Within DFT-r2SCAN, hexagonal Nb3Se4 (niobium selenide) in P6_3/m is found to have a volume of 22 Å³/atom. Experimentally, it has a volume of 21.48 Å³/atom (diffraction).
Within r2SCAN+U, MnIn2F6 in P-1 is found to have a net moment of 0.0 μB/atom.
foordite SnNb2O6 was studied in HSE06, of the electrons alone, at long wavelengths, where its birefringence equals 0.241 and its refractive index equals 2.375.
The (310) surface of Mo2MnB2 in P4/mbm was studied in DFT-r2SCAN, where its work function equals 4.3 eV.
tetragonal HfTi4N4 (hafnium titanium nitride) in I4/m was studied in DFT-r2SCAN, where its phonon-limited resistivity at 300 K equals 41 μΩ cm.
Within AMSET without the carriers' screening of phonons (r2SCAN's bands fitted to HSE06's, with spin-orbit coupling), melilite-type Sr2ZnGe2O7 is found to have a mobility of electrons at 900 K by AMSET of 6 cm²/(V s), a peak power factor with electrons at 900 K by AMSET of 1.9 μW/(cm K²), a Seebeck coefficient with 10¹⁹ electrons per cm³ at 900 K by AMSET of -317 μV/K, a peak figure of merit with electrons at 900 K for an assumed lattice of 0.14, a mobility of electrons at 900 K by AMSET along the second-best axis of 6 cm²/(V s) and a rate at which polar phonons scatter electrons in the pure crystal at 900 K of 675.1 per ps.
Within DFT-PBEsol, cubic ZrOSe in P2_13 (temperature: 300) is found to have a lattice thermal conductivity in its best direction at 300 K by the Boltzmann equation in PBEsol of 7.59 W/(m K), a mean lattice thermal conductivity with one isotope of each element at 300 K by the Boltzmann equation in PBEsol of 7.82 W/(m K), a share of the heat-carrying phonons' scattering that is by four-phonon collisions at 300 K by the Boltzmann equation in PBEsol of 2.6 %, a free path beyond which half of the heat is carried at 300 K by the Boltzmann equation in PBEsol of 42.5 nm, a lattice thermal conductivity along a at 300 K by the Boltzmann equation in PBEsol of 7.59 W/(m K) and a lattice thermal conductivity along b at 300 K by the Boltzmann equation in PBEsol of 7.59 W/(m K).
Within Kwant, on bands from HSE06 with spin-orbit coupling, chalcopyrite ZnGeP2 (donors: 5, acceptors: 5, bias: 0.7) (remark: or more, for an indirect gap, without phonons) is found to have a tunnelling resistance at zero bias of 5 log₁₀ of Ω cm².
monoclinic Co2V2O7 (cobalt vanadium oxide) in P2_1/c (temperature: 300) was studied in Boltzmann equation in PET-OMat, on a structure that the potential relaxed and DFT didn't (remark: without scattering by spins), where its lattice thermal conductivity along b at 300 K by the Boltzmann equation in a learned potential equals 4.08 W/(m K) and its lattice thermal conductivity along c at 300 K by the Boltzmann equation in a learned potential equals 4.04 W/(m K).
Within DFT-r2SCAN, orthorhombic Ti3ZnO (titanium zinc oxide) in Cmcm is found to have a resistivity at 300 K of a square wire 8 nm wide in r2SCAN, with any correction for spin-orbit coupling of 27.4 μΩ cm, a Drude lifetime of the electrons at 300 K in r2SCAN, with any correction for spin-orbit coupling of 9.6 fs, a phonon-limited resistivity at 77 K by Ziman's formula in r2SCAN, with any correction for spin-orbit coupling of 4.87 μΩ cm, a plasma energy in r2SCAN, with any correction for spin-orbit coupling of 3.37 eV, a rise of the phonon-limited resistivity with temperature at 300 K of 0.395 % per K and a ratio of the highest to the lowest resistivity by direction in r2SCAN, with any correction for spin-orbit coupling of 4.82.
Within DFT-r2SCAN, the (011) surface of Rb3Tl3Bi2 in Cmcm is found to have a surface energy of 0.2 J/m2.
Within DFT-r2SCAN, monoclinic NbPd7 intermetallic in C2/m is found to have a shear modulus of 71 GPa and a Young's modulus of 190 GPa.
Fe2Co5Si in Pbam was studied in DFT-r2SCAN, where its shear modulus equals 88 GPa and its Young's modulus equals 230 GPa.
Within DFT-HSE06, hexagonal AcN (actinium nitride) in P6_3mc is found to have a calculated least direct gap of 1.56 eV and a calculated band gap with spin-orbit coupling of 0.84 eV.
Within DFT-r2SCAN, the (111) face of A15 Mo3Ga is found to have a work function of 4.1 eV.
Within r2SCAN+rVV10, the (11-20) face of rhombohedral Bi3ScSe6 (bismuth scandium selenide) in R-3 is found to have an ionization energy of 5.5 eV.
triclinic Ba3Ge2B6O16 in P-1 was studied in DFT-r2SCAN, where its energy of formation equals -2.7 eV/atom.
SmCuAl in P-62m was studied in r2SCAN, with independent particles, where its film's extinction coefficient k at 365 nm equals 2.67 and its film's refractive index n at 365 nm equals 2.29.
Within DFT-r2SCAN, the (001) face of orthorhombic TiB (titanium boride) in Pnma is found to have a work function of 3.5 eV.
Within DFT-r2SCAN, rhombohedral CuNi3O6 (copper nickel oxide) in R3 is found to have an energy of formation of -1.0 eV/atom.
Ba4Nb2O9 in P63/m was studied in DFT-HSE06, where its calculated least direct gap equals 5.22 eV, its density equals 5.52 g/cm³ and its energy above competing phases equals -23 meV/atom.
BaHg in Pm-3m was studied in DFT-r2SCAN, where its density equals 7.77 g/cm³, its energy above competing phases equals -47 meV/atom, its cohesive energy equals 1.84 eV/atom and its states at Fermi level equals 0.69 per eV per atom.
The (103) face of orthorhombic YWN2 (yttrium tungsten nitride) in Pnma was studied in r2SCAN+rVV10, where its work function equals 3.9 eV.
The (102) face of tetragonal CaMnPF in P4/nmm was studied in DFT-r2SCAN, where its surface energy equals 0.8 J/m2.